* NaIrPtP2 [P3121]: DFT (PBE) V/N 19 Å3/atom
* Bi2TeCl [R-3m]: r2SCAN+rVV10 ρ 7.06 g/cm^3, formation energy ΔE_cp relative to the most competing phases 23 meV/atom, atomisation energy per atom 2.74 eV/atom, DOS at E_F 0.05 per eV per atom
* EuScO3 [Pnma]: DFT (r2SCAN) magnetic moment 1.2 μB/atom
* K4CuO4 [C2/m]: DFT (r2SCAN) ρ 2.96 g/cm^3, formation energy ΔE_cp relative to the most competing phases 29 meV/atom, atomisation energy per atom 3.24 eV/atom
* YMnGe [Pnma]: DFT (PBE) formation energy -0.5 eV/atom
* wolframite-type iron orthoniobate: r2SCAN+U maximum local magnetic moment 3.98 μ_B, μ_0M_s 0.00 T
* Ac2CuO4 [I4/mmm], double counting: following, kelvin: 600: PBEsol+DMFT at 600 K, paramagnetic paramagnetic DMFT band gap 0.0 eV, DMFT mass renormalization 1.0, Sommerfeld constant per formula unit calculated within DMFT 11.1 mJ/(mol K²), largest PM-state long-lived site magnetic moment along one axis calculated with DMFT 0.0 μ_B, largest unscreened (instantaneous) local moment along one axis within DMFT 0.46 μ_B
* Ca3B2O4F4 [C2]: DFT (r2SCAN) calculated E_gap 6.2 eV
* post-perovskite sodium nickel fluoride: r2SCAN+U formation energy -2.6 eV/atom
* Na2NiMnO4 [Imma]: DFT (r2SCAN) V/N 10 Å3/atom
* beta-NaFeO2-type LGSe: HISS calculated electronic band gap at the HISS level 3.68 eV, calculated E_g^dir − E_g (HISS) 0.00 eV; vs expt.: band gap 3.3 eV (powder, diffuse reflectance)
* Tl6SnI10 [P-31c]: r2SCAN+rVV10 calculated E_gap 0.9 eV
* KCuMn2O6 [C2/m]: r2SCAN+U (remark: the magnetic order is undecided) maximum local magnetic moment 2.68 μ_B, μ_0M_s 0.34 T, ferromagnetic stabilization energy relative to the lowest competing magnetic order -73 meV per magnetic atom
* AcHfTaO6 [P312]: the learned potential PET-MAD, at its own relaxed structure and not DFT's MLIP-relaxed volume 14.73 Å3/atom, formation energy from geometry optimization with a machine learning interatomic potential alone -3.574 eV/atom, energy above the hull after geometry optimization with a machine-learning force field alone 24 meV/atom
* ZnMnNCl [P3m1]: r2SCAN+rVV10 maximum local magnetic moment 3.61 μ_B, μ_0M_s 0.00 T, magnitude of the spin polarization at the Fermi level 10 %, ferromagnetic stabilization energy relative to the lowest competing magnetic order -422 meV per magnetic atom
* UAsSe [P4/nmm]: DFT (PBE) formation energy -1.0 eV/atom
* ZnCo7O8 [P3m1]: r2SCAN+U calculated E_gap 1.2 eV
* YGa3Al4O12 [Pmmn], spin polarization neglected: DFT (r2SCAN) ρ 5.38 g/cm^3, atomisation energy per atom 5.90 eV/atom
* ZnTe [P6422]: HSEsol calculated direct band gap 1.34 eV, ρ 6.36 g/cm^3, formation energy ΔE_cp relative to the most competing phases 148 meV/atom; vs expt.: ZnTe (F-43m): band gap 2.39 eV (2 K); ZnTe (zincblende, F-43m): density 5.636 g/cm³
* FeAl3O6 [R32]: r2SCAN+U compression modulus 245 GPa
* LaAuN [C2/m]: r2SCAN+rVV10 formation energy -1.0 eV/atom
* LiMg2F5 [Cc]: DFT (r2SCAN) shear modulus 40 GPa, E 102 GPa
* Na2Ba2Ir2O9 [P-3m1]: hybrid DFT (HSE06) Heyd–Scuseria–Ernzerhof (HSE06) energy gap E_g 1.85 eV
* Lu10O11(SeO3)4 [P1]: DD-r2SCANH with spin-orbit coupling calculated E_gap 6.4 eV